r²SCAN+rVV10 shifted to the HSE06 gap gives Ca2MgBi2 (Cmc21) a refractive index at 589 nm (along a) of 4.38, a refractive index at 589 nm (along b) of 4.66 and a refractive index at 589 nm (along c) of 4.16. r²SCAN shifted to the HSE06 gap predicts that RbIF6 (R-3) has a refractive index at 589 nm (across c) of 1.69 and a refractive index at 589 nm (along c) of 1.70. r²SCAN shifted to the HSE06 gap gives BaSiH6 (R-3m) a refractive index at 589 nm (across c) of 2.06 and a refractive index at 589 nm (along c) of 2.07. r²SCAN shifted to the HSE06 gap predicts that NaTlF4 (P3121) has a refractive index at 589 nm (across c) of 1.63 and a refractive index at 589 nm (along c) of 1.60. r²SCAN+rVV10 shifted to the HSE06 gap predicts that C4H10DyN3O12 (P-1) has a refractive index at 589 nm (at 48° from b) of 1.54, a refractive index at 589 nm (at 25° from a) of 1.65 and a refractive index at 589 nm (at 28° from c) of 1.70. r²SCAN shifted to the HSE06 gap gives LiAgV2O4F4 (P2/c) a refractive index at 589 nm (at 37° from a) of 2.20, a refractive index at 589 nm (along b) of 2.27 and a refractive index at 589 nm (at 38° from c) of 2.42. r²SCAN shifted to the HSE06 gap gives CuZnSi4O10 (P4/ncc) a refractive index at 589 nm (across c) of 1.66 and a refractive index at 589 nm (along c) of 1.60. r²SCAN+rVV10 shifted to the HSE06 gap gives HfGe2F8 (C2/m) a refractive index at 589 nm (at 6° from c) of 1.63, a refractive index at 589 nm (along b) of 1.68 and a refractive index at 589 nm (nearly perpendicular to the bc plane) of 1.68. r²SCAN+rVV10 shifted to the HSE06 gap predicts that C8H12N12 (P21/c) has a refractive index at 589 nm (nearly perpendicular to the ab plane) of 1.69, a refractive index at 589 nm (at 9° from a) of 1.89 and a refractive index at 589 nm (along b) of 2.07. r²SCAN shifted to the HSE06 gap gives LiBi2RuO6 (P21/c) a refractive index at 589 nm (at 15° from a) of 3.64, a refractive index at 589 nm (along b) of 3.87 and a refractive index at 589 nm (at 20° from c) of 4.23. r²SCAN shifted to the HSE06 gap gives Tl4Zn3F10 (I4/mmm) a refractive index at 589 nm (across c) of 1.89 and a refractive index at 589 nm (along c) of 1.88. r²SCAN shifted to the HSE06 gap gives ScGaO3 (P63/mmc) a refractive index at 589 nm (across c) of 2.00 and a refractive index at 589 nm (along c) of 1.95. r²SCAN shifted to the HSE06 gap gives Ba3Lu2WO9 (P-3m1) a refractive index at 589 nm (across c) of 2.10 and a refractive index at 589 nm (along c) of 2.11. r²SCAN shifted to the HSE06 gap with spin–orbit coupling predicts that Ag2ZnI4 (Pmn21) has a refractive index at 589 nm (along a) of 2.21, a refractive index at 589 nm (along b) of 2.23 and a refractive index at 589 nm (along c) of 2.25. r²SCAN shifted to the HSE06 gap predicts that Li2WO4(IV) has a refractive index at 589 nm (along b) of 1.99, a refractive index at 589 nm (along c) of 2.07 and a refractive index at 589 nm (along a) of 2.14. As measured, Li2WO4 (R-3) has a refractive index of 1.658 (powder, at 589 nm, in the basal plane, grain immersion). r²SCAN shifted to the HSE06 gap gives CaAl2SiO6 (P21/c) a refractive index at 589 nm (at 50° from c) of 1.69, a refractive index at 589 nm (along b) of 1.70 and a refractive index at 589 nm (at 35° from a) of 1.72. Experiment gives CaAl2SiO6 (clinopyroxene, C2/c) a refractive index of 1.71 (at 589 nm, least principal value). r²SCAN shifted to the HSE06 gap gives CsBe2PH2 (Cmcm) a refractive index at 589 nm (along a) of 2.10, a refractive index at 589 nm (along b) of 2.21 and a refractive index at 589 nm (along c) of 2.18. r²SCAN+rVV10 shifted to the HSE06 gap gives NaZnSbS3 (P21/m) a refractive index at 589 nm (at 8° from a) of 2.26, a refractive index at 589 nm (nearly perpendicular to the ab plane) of 2.72 and a refractive index at 589 nm (along b) of 2.78. r²SCAN+rVV10 shifted to the HSE06 gap predicts that Na3PuSb2Te6 (C2/m) has a refractive index at 589 nm (perpendicular to the ab plane) of 3.32, a refractive index at 589 nm (along b) of 3.84 and a refractive index at 589 nm (along a) of 3.94. r²SCAN+U shifted to the HSE06 gap predicts that Lu2V2O7 (P1) has a refractive index at 589 nm (at 40° from c) of 2.29, a refractive index at 589 nm (at 36° from a) of 2.12 and a refractive index at 589 nm (at 44° from b) of 2.18. r²SCAN+rVV10 shifted to the HSE06 gap predicts that KNbPSe5 (C2/m) has a refractive index at 589 nm (at 33° from a) of 2.84, a refractive index at 589 nm (at 43° from c) of 2.98 and a refractive index at 589 nm (along b) of 3.26. r²SCAN shifted to the HSE06 gap with spin–orbit coupling predicts that Bi2Se2S (R3m) has a refractive index at 589 nm (across c) of 5.31 and a refractive index at 589 nm (along c) of 5.10. r²SCAN+rVV10 shifted to the HSE06 gap predicts that K2OsO2Br4 (I4/mmm) has a refractive index at 589 nm (across c) of 2.06 and a refractive index at 589 nm (along c) of 2.19. r²SCAN+U shifted to the HSE06 gap gives Cu2Co3O8 (P-1) a refractive index at 589 nm (at 27° from b) of 2.87, a refractive index at 589 nm (at 46° from a) of 2.98 and a refractive index at 589 nm (at 43° from c) of 3.08. r²SCAN shifted to the HSE06 gap with spin–orbit coupling gives K2Pb2Te2S (C2/m) a refractive index at 589 nm (nearly perpendicular to the ab plane) of 2.72, a refractive index at 589 nm (along b) of 2.85 and a refractive index at 589 nm (at 5° from a) of 3.13. r²SCAN+rVV10 shifted to the HSE06 gap predicts that RbCuPaS3 (Cmcm) has a refractive index at 589 nm (along a) of 2.64, a refractive index at 589 nm (along b) of 2.23 and a refractive index at 589 nm (along c) of 2.65. r²SCAN+rVV10 shifted to the HSE06 gap gives Ba3Sr3Bi2N2 (P63/mmc) a refractive index at 589 nm (across c) of 3.62 and a refractive index at 589 nm (along c) of 3.50. r²SCAN shifted to the HSE06 gap predicts that Ag2ClF (Cmce) has a refractive index at 589 nm (along a) of 2.03, a refractive index at 589 nm (along b) of 2.01 and a refractive index at 589 nm (along c) of 2.03. r²SCAN shifted to the HSE06 gap gives La3IrO7 (Cmcm) a refractive index at 589 nm (along a) of 2.53, a refractive index at 589 nm (along b) of 2.53 and a refractive index at 589 nm (along c) of 3.28. r²SCAN+rVV10 shifted to the HSE06 gap gives Sr3GdSb3 (Cc) a refractive index at 589 nm (at 58° from a) of 3.91, a refractive index at 589 nm (at 23° from c) of 3.96 and a refractive index at 589 nm (along b) of 4.12. r²SCAN+U shifted to the HSE06 gap predicts that TlV(SO4)2 (R-3) has a refractive index at 589 nm (across c) of 1.78 and a refractive index at 589 nm (along c) of 1.77. r²SCAN+U shifted to the HSE06 gap predicts that AgZnCoF6 (Cc) has a refractive index at 589 nm (at 25° from c) of 1.22, a refractive index at 589 nm (along b) of 1.64 and a refractive index at 589 nm (at 25° from a) of 1.96.